Calculated properties

Formula	Space group	System	Functional	Remark	Result	experiment
TaOTe	Pmn2₁, orthorhombic	-	PET-OMat-S (machine-learned potential)	-	mean atomic volume 18.1 Å³ per atom	-
NbMoRu₆	P4/mmm, tetragonal	-	DFT-PBE	-	mean atomic volume 14.5 Å³ per atom	-
rock-salt yttrium antimonide	-	-	DFT-PBEsol	-	density of electronic states g(E) within roughly 0.2 eV on either side of the Fermi level 0.149 states/eV per atom; arithmetic mean of the Voigt and Reuss shear moduli 37.72 GPa; Young's modulus E in the Hill approximation 94.94 GPa; c11 162.7 GPa; c12 16.90 GPa; c44 23.47 GPa	-
PbCaNb₂O₆	P4/mmm, tetragonal	-	optB86b-vdW	doubtful: it includes the strain energy of another functional's geometry	formation energy from the elements -2.51 eV/atom	-
BiPb₂NbO₆	Pmm2, orthorhombic	-	DFT-PBEsol	-	electron effective mass m* 0.55 m₀	-
MnCo3	P4/mmm	-	MEAM (force field)	-	Debye temperature derived from elastic moduli 429.8 K	-
Sn2S3Se	Cm	+0.75% biaxial strain in the (100) plane	PBE+D3	-	computed lowest direct bandgap 1.193 eV	-
ordered Cd₀.₅Zn₀.₅O	R3m, rhombohedral	-	DFT-PBE	-	a-axis lattice constant 3.428 angstrom; cell length c 17.23 angstrom; theoretical density 5.963 g/cc; avg. NN distance rNN 2.049 angstrom; smallest first-neighbour distance of cadmium 2.193 angstrom; longest Cd bond length in the first coordination shell 2.228 angstrom	-
aluminum oxide (Al₂O₃)	R3m, rhombohedral	-	rigid-ion Morse (force field)	-	total energy with respect to the R3̄c structure 120.9 meV/atom	-
MnP-type platinum silicide	-	-	DFT-r2SCAN	doubtful: it includes the strain energy of another functional's geometry	formation energy from the elements -0.66 eV/atom	formation enthalpy -120 kJ/mol (298.15 K)
Hf3ZrO8	P-4m2	-	WC	-	computed lowest direct bandgap 4.350 eV	-
TaCoMo	P3m1	-	DFT-PBE	-	formation energy from the elements 0.16 eV/atom	-
Ca₃FeN₃	P6₃/m, hexagonal	under biaxial strain of -0.5% in the (0001) plane	DFT-r2SCAN	-	density of electronic states g(E) within roughly 0.4 eV on either side of the Fermi level 0.221 states/eV per atom; largest single-site spin moment (m_max) 2.061 μB	-
Hf₂VN₃	P2₁/m, monoclinic	-	DFT-PBEsol	-	theoretical density 11.86 g/cc; avg. NN distance rNN 2.153 angstrom; a-axis lattice constant 5.336 angstrom; lattice constant b 3.109 angstrom; cell length c 7.599 angstrom; conventional unit cell angle β 90.86 deg	-
NiAs-type MgTe	P63/mmc	at 3 GPa	DFT (LDA)	-	enthalpy relative to the wurtzite phase -112.0 meV/atom	-
TaVN2	P3m1	-1% uniaxial strain along [0001]	PET-OMat-S (machine-learned potential)	-	strain energy per atom 1.607 meV/atom; uniaxial stress σ (positive in tension) -4.787 GPa	-
RbLiMgF₄	P4/mmm, tetragonal	at 2 gigapascals	GW (G0W0@PBE)	-	computed band-gap energy 9.54 eV	-
VO2	Fm-3m	-	DFT-r2SCAN	-	density of electronic states g(E) within roughly 0.2 eV on either side of the Fermi level 0.603 states/eV per atom; average vF 1.505 10⁵ m/s; spin polarization near the Fermi level 100 %; arithmetic mean of the Voigt and Reuss shear moduli 98.42 GPa; Young's modulus E in the Hill approximation 263.6 GPa; largest single-site spin moment (m_max) 0.987 μB	-
InTe	C2/m	-	PBE+D3(BJ)	-	average of the 3 shortest interatomic distances from the Te site 2.920 angstrom	-
Sr₂HfSnO₆	P4/m, tetragonal	-	DFT-PBEsol	-	formation energy from the elements -2.87 eV/atom	-
RuCu4	R-3m	on the lattice of NiCu4	DFT (LDA)	-	density of electronic states g(E) within roughly 0.2 eV on either side of the Fermi level 0.631 states/eV per atom	-
V₂TaTiC₄	P2/c, monoclinic	+1.5% biaxial (100) strain at constant perpendicular cell length	DFT-PBE	-	density of electronic states g(E) within roughly 0.4 eV on either side of the Fermi level 0.451 states/eV per atom; average of the two in-plane principal stresses (tension taken as positive) 9.930 GPa	-
CsCl-type TaRu	-	-	DFT-PBE	-	theoretical density 14.66 g/cc; avg. NN distance rNN 2.748 angstrom; a-axis lattice constant 3.173 angstrom; average of the 8 shortest interatomic distances from the Ta site 2.748 angstrom	a = 3.187 Å (diffraction); TaRu (L1_0, P4/mmm): density 14.83 g/cm³
Y2Sc2AlN5	Cm	-	DFT-PBEsol	-	electron effective mass m* 0.26 m₀	-